DFT results

Task: estimate the LDA result for graphite (C) (space group P63/mmc) (+3.6% shear strain between [11-20] and [0001]).
Answer: energy relative to the unstrained cell 0.167 meV/atom and shear stress 0.174 GPa

Task: estimate the PBEsol result for Cd₅ZnTe₃SSe₂ (space group Cm).
Answer: shear modulus (Hill average) 15.56 GPa, Young's modulus (Hill average) 42.13 GPa, highest zone-centre vibration of the computed cell 279.7 cm⁻¹, energy of mixing from Cd5ZnS4Se2 and Cd5ZnTe4Se2 in the Cm structure 9.270 meV/atom, Poisson's ratio (Hill average) 0.354 and longitudinal speed of sound in a polycrystal 3.488 km/s

Q: What does PET-OMat-S (machine-learned potential) give for HfNb2Au (space group P4/mmm)?
A: The lowest optical phonon at the zone centre (negative if imaginary) is 63.41 cm⁻¹.

Q: What does PET-OMat-S (machine-learned potential) give for Ni6TaSb (space group Cmmm)?
A: The bulk modulus is 190 GPa.

Q: What does PBEsol give for AuAlS₂ (space group C2/c) ((001) biaxial strain, ε = -1.5%)?
A: The lowest optical phonon at the zone centre (negative if imaginary) is 54.08 cm⁻¹.

Q: What does LDA give for BaBe₂As₂ (space group I4/mmm) (with the lattice vectors of BaBe₂P₂)?
A: The density of states within about 0.2 eV of the Fermi level is 0.060 states/eV per atom.

Task: estimate the vdW-DF2 result for V₂Pd₅Pt (space group I4/mmm) (remark: not the ground state).
Answer: density of states within about 0.2 eV of the Fermi level 1.236 states/eV per atom, spin polarisation near the Fermi level 79.45 % and largest spin moment on one atom 1.444 μB

Q: What does HSE06 give for Sc₆Li₂CdGa₃ (space group Immm)?
A: The density of states within about 0.4 eV of the Fermi level is 0.540 states/eV per atom and the energy of mixing from Sc2CdGa and Sc2LiGa in the Fm-3m structure is -8.513 meV/atom.

Q: What does r2SCAN give for VRu2Si (space group P4/mmm)?
A: The elastic Debye temperature is 536.7 K.

Task: estimate the optB86b-vdW result for AlNiP (space group P4/nmm).
Answer: formation energy -0.45 eV per atom

Q: What does r²SCAN+D3(BJ) give for CdI2-type SiS₂ (pressure: 3 GPa)?
A: The calculated band gap is 1.53 eV.

Q: What does PET-MAD-S 1.6 (machine-learned potential) give for CaBr2Cl2 (space group P-1)?
A: The formation energy is -1.61 eV per atom.

Q: What does HSE06 give for TaW2MoP4 (space group C2)?
A: The calculated band gap is 0.00 eV.

Q: What does LDA give for ordered Hf₀.₅Ti₀.₅Se₂ (space group P2/m)?
A: The density of states within about 0.2 eV of the Fermi level is 0.261 states/eV per atom.

In experiments on unstrained KN3 (I4/mcm), the highest zone-centre phonon is 2030 cm⁻¹ (powder, IR spectroscopy).
Task: estimate the r²SCAN+D3(BJ)-ATM result for KN₃ (space group R3̄m) (+4.5% [11̄00]/[112̄0] shear strain) (remark: without LO-TO splitting).
Answer: highest zone-center phonon frequency 2152 cm⁻¹

Q: What does HSE03+SOC give for Ga₂Al₃P₃N₂ (space group R3m) (remark: doubtful: the gap is so narrow that the bands may be crossed or inverted)?
A: The calculated smallest direct gap is 0.124 eV.

Q: What does PBEsol give for ZnTiO3 (space group Cmc21) (+3% uniaxial strain along [010])?
A: The energy relative to the unstrained cell is 4.419 meV/atom and the uniaxial stress, positive in tension is 4.451 GPa.

Q: What does vdW-DF3-opt1 give for In₃Ga₃S₃TeSe₂ (space group P31m)?
A: The formation energy is -0.50 eV per atom.

Task: estimate the WC result for ZnBi₂F₈ (space group C2/m).
Answer: lowest optical phonon at the zone centre (negative if imaginary) 74.62 cm⁻¹

Task: estimate the AK13 result for Sc₂SiGeO₇ (space group Cm).
Answer: mean electronic relative permittivity 3.365 and long-wavelength refractive index (mean over directions) 1.834

Q: What does HISS+SOC give for Be₃Hg₂ZnS₆ (space group P3m1)?
A: The calculated band gap is 1.80 eV.

Q: What does PBEsol give for AlB2P3 (space group P3m1) (at 7.5 GPa)?
A: The resistivity from phonons at 300 K (in the basal plane) is 73.16 μΩ cm, the resistivity from phonons at 300 K (along c) is 139.3 μΩ cm, the electron-phonon coupling constant λ is 0.397 and the electrons' mean free path at 300 K is 5.213 nm.

Task: estimate the HSE06 result for Sc₃Sb₂S (space group Immm).
Answer: lowest optical phonon at the zone centre (negative if imaginary) 68.82 cm⁻¹

Q: What does PBEsol give for Zn₆SeSTe₄ (space group I222) ((010) biaxial strain, ε = -1.6%)?
A: The volume is 22.5 Å³ per atom.